r2SCAN+rVV10 predicts that Hg2GeTe4 in I-42m has a theoretical E_gap of 0.00 eV. Measurements on Hg2GeTe4 (I-4) find a band gap of 0.4 eV (polycrystal, Goldsmid-Sharp estimate from the measured Seebeck maximum).
DFT (r2SCAN) gives KTaO2(TeO3) in P21/m a theoretical E_gap of 2.75 eV.